cyclotriborazane (B<sub>3</sub>N<sub>3</sub>H<sub>12</sub>) was studied in r²SCAN+rVV10 shifted to the HSE06 gap, where its refractive index at 589 nm (along a) equals 1.59, its refractive index at 589 nm (along b) equals 1.55 and its refractive index at 589 nm (along c) equals 1.56.

PdAuF<sub>6</sub> (palladium gold fluoride) [P-1] was studied in r2SCAN, where its electrons per atom (filled shells, Pd 4d) equals 7.6, its band centre from the valence band top (filled shells, Pd 4d) equals -3.94 eV, its electrons per atom (filled shells, Au 5d) equals 9.0, its band centre from the valence band top (filled shells, Au 5d) equals -2.35 eV, its electrons per atom (filled shells, F 2p) equals 5.5 and its band centre from the valence band top (filled shells, F 2p) equals -3.83 eV.

Within r2SCAN, RbMnC<sub>3</sub>N<sub>3</sub> [P2<sub>1</sub>/c] is found to have a nearest neighbours (C–N) of 1.17 Å, a nearest neighbours (Mn–C) of 1.93 Å, a nearest neighbours (Mn–N) of 2.17 Å and a nearest neighbours (Rb–N) of 3.07 Å.

HoVO4 [I41/amd] was studied in r²SCAN shifted to the HSE06 gap, where its refractive index at 589 nm (across c) equals 2.02 and its refractive index at 589 nm (along c) equals 2.21.

Within r²SCAN+U shifted to the HSE06 gap, AgNiF<sub>4</sub> (silver nickel fluoride) [P2<sub>1</sub>/c] is found to have a refractive index at long wavelengths of 1.87, an electronic permittivity of 3.50, a refractive index at 589 nm of 2.11, a birefringence at long wavelengths of 0.193, a birefringence at 589 nm of 0.282 and an onset of direct absorption at 1 per μm of 2.37 eV.

Experiment gives BiAsO4 (P21/c) a volume of 13.35 Å³/atom (diffraction). BiAsO<sub>4</sub> [Cmcm] was studied in r2SCAN, where its volume equals 14.7 Å³ per atom.

TaNb4In [C2/m] was studied in r2SCAN, where its absorption of a small sphere in water (400 to 700 nm) equals 13 μm²/μm³ and its absorption of a small sphere in water (700 to 1350 nm) equals 4.3 μm²/μm³.

Within r2SCAN, Cs<sub>3</sub>Pb<sub>2</sub>F<sub>7</sub> (cesium lead fluoride) [I4/mmm] is found to have a distance to the next valence band of 0.48 eV.